DFT results

At the rVV10 level, Si3CSn2 [Imm2] shows a DOS within ~0.2 eV of E_F of 0.147 states/eV per atom.
When CoNi (alloy, Fm-3m) is measured, the ordered moment is 1.8 μB (for Co, neutron diffuse scattering). At the DFT (PBEsol) level, CoNi [Pm3̄m] shows a DOS within ~0.2 eV of E_F of 1.787 states/eV per atom, an avg. Fermi velocity v_F of 2.192 10⁵ m/s, a spin polarization near the Fermi level of -79.70 % and a largest atomic spin magnetic moment of 1.656 Bohr magnetons.
According to SG4, Mo₆Sn₂O [Fm3̄m] has a DOS within ~0.2 eV of E_F of 0.855 states/eV per atom.
According to DFT (PBEsol), La₄SnGe₃ [Cm] has a DOS within ~0.2 eV of E_F of 0.855 states/eV per atom.
According to DFT-LDA, V2AuC [R-3m] has a DOS within ~0.2 eV of E_F of 0.613 states/eV per atom and an avg. Fermi velocity v_F of 3.400 10⁵ m/s.
According to AM05, Rh2AgCu3 [P4/mmm] has a DOS within ~0.2 eV of E_F of 1.209 states/eV per atom, a spin polarization near the Fermi level of -10.51 % and a largest atomic spin magnetic moment of 0.256 Bohr magnetons.
At the r2SCAN+rVV10 level, Hf₄AsSnN₂ [P6̄m2] (on the lattice of Hf4AuSnN2) shows a DOS within ~0.2 eV of E_F of 0.371 states/eV per atom.
At the r2SCAN+SOC level, Hf₆NiGe₂ [P6̄2m] (+0.5% uniaxial strain along [0001]) shows a DOS within ~0.2 eV of E_F of 0.824 states/eV per atom, an energy relative to the unstrained structure of 0.112 meV atom⁻¹ and a σ_uniaxial (tensile > 0) of 0.422 GPa.
According to r2SCAN+rVV10, Mo₃Co [Cmmm] has a DOS within ~0.2 eV of E_F of 0.677 states/eV per atom, an avg. Fermi velocity v_F of 4.512 10⁵ m/s, an intraband plasma frequency ω_p (isotropic average) of 6.192 eV and a bulk resistivity × MFP, directional mean of 8.419 10⁻¹⁶ Ω m².
According to HSE06+D3(BJ), TaHfMoS₆ [P3m1] (on the lattice of TaTiMoS6) has a DOS within ~0.2 eV of E_F of 0.192 states/eV per atom.
According to r2SCAN meta-GGA, MgZr3Pt2CuAl2 [Amm2] has a DOS within ~0.2 eV of E_F of 0.344 states/eV per atom.
At the r2SCAN+SOC level, YSc₂In₃ [P4/mmm] shows a DOS within ~0.2 eV of E_F of 0.553 states/eV per atom.